{"formula": "Nb₅Rh₄Zn", "sg": "P4/mmm, no. 123", "xc": "DFT-r2SCAN", "volume [Å³ per atom]": 15.7}
{"formula": "Hf₃Ag₂In₃", "sg": "Immm, no. 71", "xc": "DFT-r2SCAN", "volume [Å³ per atom]": 20.2}
{"formula": "LaNiRh₄Sn₂", "sg": "R3̄m, no. 166", "xc": "DFT-r2SCAN", "volume [Å³ per atom]": 17.8}
{"formula": "Sc₆Zn₂CN", "sg": "Fm3̄m, no. 225", "xc": "DFT-r2SCAN", "volume [Å³ per atom]": 17.5}
{"formula": "Y2Ru2Al", "sg": "C2/c", "xc": "DFT-r2SCAN", "volume [Å³ per atom]": 20.2}
{"formula": "CuRhSiS₄", "sg": "Imma, no. 74", "xc": "DFT-r2SCAN", "volume [Å³ per atom]": 16.5}
{"formula": "HgGeWO₆", "sg": "P312, no. 149", "xc": "DFT-r2SCAN", "volume [Å³ per atom]": 12.3}
{"formula": "Ca₂HfTiO₆", "sg": "P2₁/c, no. 14", "xc": "DFT-r2SCAN", "volume [Å³ per atom]": 11.9}
{"formula": "Y₄PTeS₂", "sg": "P2/m, no. 10", "xc": "DFT-r2SCAN", "volume [Å³ per atom]": 23.6}
{"formula": "titanium tetrachloride", "sg": "P2₁/c, no. 14", "xc": "r²SCAN+rVV10", "volume [Å³ per atom]": 28.7, "experimental value": "volume 29.62 Å³/atom (150 K, diffraction)"}
{"formula": "MnInCl₆", "sg": "C2, no. 5", "xc": "r²SCAN+U+rVV10", "volume [Å³ per atom]": 24.7}
{"formula": "Mg₃MoPt₁₂", "sg": "P4/mmm, no. 123", "xc": "DFT-r2SCAN", "volume [Å³ per atom]": 15.2}